{"compound": "SrCaSbI", "space_group": "P4/mmm", "system": "(110) surface, 9.9 Å film", "method": "HSE06+D4", "calculated direct band gap [eV]": 1.023}
{"compound": "α-cristobalite SiO2", "space_group": "P41212", "method": "PBE+D3", "calculated direct band gap [eV]": 5.425, "expt.": "SiO2 (P42/mnm): optical gap = 8.75 eV (single crystal, 290 K, optical absorption threshold)"}
{"compound": "BaCdSbF", "space_group": "#129", "method": "HSE06@PBE", "calculated direct band gap [eV]": 0.839}
{"compound": "AlBN2", "space_group": "P3m1", "system": "(11-20) surface, 5.7 Å film", "method": "r2SCAN", "calculated direct band gap [eV]": 2.788}
{"compound": "Al2PAs", "space_group": "R3m", "system": "(11-20) surface, 5.9 Å film", "method": "HSE06", "calculated direct band gap [eV]": 0.940}
{"compound": "ordered MgSe₀.₇₅Te₀.₂₅", "space_group": "#8", "system": "(010) surface, 4.3 Å thick", "method": "PBEsol", "calculated direct band gap [eV]": 3.012}
{"compound": "2H delafossite copper gallium oxide", "system": "(10-10) surface, 10.2 Å thick", "method": "B3LYP+D4", "calculated direct band gap [eV]": 3.189, "expt.": "CuGaO2 (Pna21): optical gap = 1.47 eV (at an unstated temperature, by diffuse reflectance, on a powder)"}
{"compound": "TiWAsP", "space_group": "#44", "system": "(010) surface, 6.6 Å thick", "method": "PBEsol", "remark": "doubtful: the gap is so narrow that the bands may be crossed or inverted", "calculated direct band gap [eV]": 0.061}
{"compound": "rutile stannic oxide", "space_group": "#136", "system": "(100) surface, 11.9 Å thick", "method": "HSE06@PBE", "calculated direct band gap [eV]": 3.079, "expt.": "bulk SnO2 (P42/mnm): band gap = 3.5 eV (approximate)"}
{"compound": "SnBiSbTe4", "space_group": "R3m", "method": "r2SCAN+rVV10", "calculated direct band gap [eV]": 0.423}
{"compound": "magnesium metasilicate (MgSiO₃)", "space_group": "#12", "system": "(001) surface, 5.5 Å thick", "method": "revPBE", "calculated direct band gap [eV]": 2.946, "expt.": "bulk MgSiO3 (enstatite, Pbca): band gap = 8.8 eV (300 K, normal-incidence specular reflectance)"}
{"compound": "rocksalt cesium chloride", "system": "(110) surface, 4.9 Å thick", "method": "HSE06", "calculated direct band gap [eV]": 5.543, "expt.": "bulk CsCl (Pm-3m): band gap = 8.3 eV"}
{"compound": "rock-salt CsF", "space_group": "Fm-3m", "method": "HSE06@PBE", "calculated direct band gap [eV]": 7.701}
{"compound": "Cd2STe", "space_group": "R3m", "system": "(11-20) surface, 4.4 Å film", "method": "LDA", "calculated direct band gap [eV]": 2.103}
{"compound": "rutile-type ZrO2", "space_group": "P42/mnm", "system": "(100) surface, 9.8 Å film", "method": "SCAN", "calculated direct band gap [eV]": 4.379, "expt.": "bulk ZrO2 (monoclinic, P21/c): smallest direct gap = 5.3 eV (electron energy loss spectroscopy)"}
{"compound": "wurtzite GaN", "space_group": "P63mc", "system": "(11-20) surface, 4.8 Å film", "method": "PBE0@PBE", "calculated direct band gap [eV]": 3.280, "expt.": "bulk GaN (2H, P63mc): band gap = 3.4 eV"}